Simulation summary

In2Ga3As2Sb3 (space group Imm2) by PBEsol -> volume 28.4 Å³ per atom
FrCdI3 (space group #12) by PET-MAD-S 1.6 (machine-learned potential) -> volume 48.2 Å³ per atom
Pd3In (space group #221) by LDA -> volume 15.2 Å³ per atom
Ir2Rh7 (space group #162) by r2SCAN -> volume 13.8 Å³ per atom
ordered MgAl1.5Ga0.5S2Se2 (space group #1) by PBEsol -> volume 23.4 Å³ per atom
ordered Ga0.4Al0.6Sb (space group #8) by HSE06 -> volume 29.2 Å³ per atom
BaCo2Ga5 (space group #71) by PBEsol -> volume 17.9 Å³ per atom
Nb2O5 (niobium pentoxide) (space group #55) by r2SCAN -> volume 17.1 Å³ per atom [lab value: Nb2O5 (C2/c): volume = 11.91 Å³/atom (diffraction)]